{"formula": "Ni6Cu2C", "sg": "Fm-3m", "xc": "r²SCAN", "mass per unit volume [g/cm^3]": 8.850, "mean nearest-neighbour distance [Å]": 2.001, "lattice constant a [Å]": 7.171, "⟨dNN⟩ (Cu site, 12-fold coordination) [Å]": 2.536}
{"formula": "C2 Ta1 Zr1", "sg": "P4mm, #99", "case": "on the lattice of TiTaC2", "xc": "PBEsol", "resistivity ρ at 300 K [μΩ-cm]": 13}
{"formula": "Hf1 Mg1 Pd2", "sg": "Fm-3m, #225", "case": "+1% biaxial strain in the (111) plane", "xc": "PBEsol", "lowest q = 0 optical phonon frequency ν_opt (minus sign if imaginary) [cm^-1]": 95.68}
{"formula": "Al2 Mn1", "sg": "P6/mmm, #191", "xc": "SevenNet-l3i5 (machine-learned potential)", "remark": "not the ground state; without LO-TO splitting", "highest Γ-point phonon frequency [cm^-1]": 472}
{"formula": "Ag1 As2 Ge1 P1 Si1", "sg": "P1, #1", "xc": "PBEsol", "mean separation ⟨d⟩ between arsenic and its 4 closest neighbors [Å]": 2.457}
{"formula": "Ge1 Si5 Sn2", "sg": "Pm, #6", "xc": "r²SCAN", "lowest q = 0 optical phonon frequency ν_opt (minus sign if imaginary) [cm^-1]": 54.09}
{"formula": "La3 Sb4 Sc4 Y1", "sg": "I4mm, #107", "case": "+1.8% shear strain between [001] and [100]", "xc": "r²SCAN", "N(E) within ~0.4 eV of EF [states/eV per atom]": 0.973, "elastic strain energy [meV/atom]": 0.940, "σ_shear [GPa]": 0.593}
{"formula": "Al1 Ir2 Ti1", "sg": "I4/mmm, #139", "xc": "OFR2", "ΔEf [eV/atom]": -1.0}
{"formula": "Ba1 Ca1 O6 Pd2", "sg": "Amm2, #38", "xc": "PBEsol", "average volume per atom [Å³/atom]": 12}
{"formula": "chalcopyrite MgSiP2", "case": "+3% uniaxial strain along [100]", "xc": "PBEsol", "average volume per atom [Å³/atom]": 21, "lab value": "unstrained MgSiP2 (I-42d): volume 20.65 Å³/atom (diffraction)"}
{"formula": "Mg2Cd4SeSTe4", "sg": "C2", "xc": "PBEsol", "ΔEf [eV/atom]": -0.5}
{"formula": "LiSc2TaO6", "sg": "R3", "xc": "HSE06", "lattice constant a [Å]": 5.276, "lattice parameter c [Å]": 14.40, "mass per unit volume [g/cm^3]": 5.363, "mean nearest-neighbour distance [Å]": 1.989, "shortest Ta–neighbor distance in the first coordination shell [Å]": 1.922, "distance from tantalum to the furthest atom in its first coordination sphere [Å]": 2.063}
{"formula": "Bi1 Hf2 Na1 O6", "sg": "Imm2, #44", "case": "-1% uniaxial strain along [001]", "xc": "r²SCAN", "computed energy band gap [eV]": 3.4}
{"formula": "Ag1 Co2 Hf1", "sg": "P4/mmm, #123", "case": "on the lattice of HfCo2Cu", "xc": "r²SCAN", "mean nearest-neighbour distance [Å]": 2.595, "⟨dNN⟩ (Ag site, 12-fold coordination) [Å]": 2.632}
{"formula": "baddeleyite-type TiO2", "case": "+4.5% shear strain between [100] and [010]", "xc": "r2SCAN+D3(BJ)", "remark": "without LO-TO splitting", "highest Γ-point phonon frequency [cm^-1]": 812, "lab value": "unstrained TiO2 (rutile, P42/mnm): highest zone-centre phonon 826 cm⁻¹ (Raman-active B2g mode)"}
{"formula": "RbLiPdF6", "sg": "P312", "xc": "HSE06", "computed energy band gap [eV]": 4.6}
{"formula": "CaGa6", "sg": "P4/mmm", "xc": "r2SCAN+SOC", "ΔEf [eV/atom]": -0.3}
{"formula": "Cs2 O4 Te1", "sg": "I4/mmm, #139", "xc": "SCAN+rVV10", "ΔEf [eV/atom]": -1.6}
{"formula": "Ti4S5Se3", "sg": "Pm", "xc": "rVV10", "lowest q = 0 optical phonon frequency ν_opt (minus sign if imaginary) [cm^-1]": -76.10}
{"formula": "Ca2 Ga1 Ni1 Pt1", "sg": "Cm, #8", "xc": "HSE06", "average volume per atom [Å³/atom]": 21}
{"formula": "Bi2 Se5", "sg": "Fdd2, #43", "xc": "r²SCAN", "remark": "without LO-TO splitting", "highest Γ-point phonon frequency [cm^-1]": 244}
{"formula": "Hf1 N2 Ta2 Ti1", "sg": "Pm, #6", "xc": "MS1", "N(E) within ~0.2 eV of EF [states/eV per atom]": 0.312}
{"formula": "Cl6 Mg1 Mo1", "sg": "R-3, #148", "xc": "LDA", "computed energy band gap [eV]": 0.0}
{"formula": "Ag2 K1 Rb1 Se2", "sg": "P4mm, #99", "xc": "PET-MAD-S 1.6 (machine-learned potential)", "average volume per atom [Å³/atom]": 27}
{"formula": "C1 Cu1 Nb2 S2", "sg": "P3m1, #156", "case": "-1.5% biaxial strain in the (11-20) plane, other dimensions held", "xc": "PET-OMat-S (machine-learned potential)", "remark": "without LO-TO splitting", "highest Γ-point phonon frequency [cm^-1]": 619}
{"formula": "TiTaNi2Al4", "sg": "Pmm2", "case": "-1% uniaxial strain along [001]", "xc": "HSE06", "N(E) within ~0.2 eV of EF [states/eV per atom]": 0.366, "elastic strain energy [meV/atom]": 0.861, "σ (uniaxial, tension positive) [GPa]": -2.119}
{"formula": "B1 Ni6 Sn2", "sg": "Fm-3m, #225", "xc": "HSE06", "ΔEf [eV/atom]": -0.2}
{"formula": "Cu3 Ti1", "sg": "Fm-3m, #225", "xc": "PET-OMat-S (machine-learned potential)", "ΔEf [eV/atom]": -0.1}
{"formula": "Au1 Cl2 I1 K3 Rb1", "sg": "Pm, #6", "xc": "r²SCAN", "ΔEf [eV/atom]": -1.6}
{"formula": "Al4 Ba1 O8 Sr1", "sg": "P-31m, #162", "xc": "r²SCAN", "direction-averaged hole mass mh (harmonic mean) [mₑ]": 2.357}
{"formula": "Ag1 Hf1 Pd1 Pt1", "sg": "I-4m2, #119", "xc": "PBEsol", "Debye temperature (elastic) [K]": 304.0}
{"formula": "Al1 Cs1 Cu1 F6", "sg": "C2, #5", "xc": "PBEsol+DMFT", "largest persistent d-electron local moment in the paramagnet [μB]": 0.970, "largest instantaneous d-shell magnetic moment [μB]": 0.986}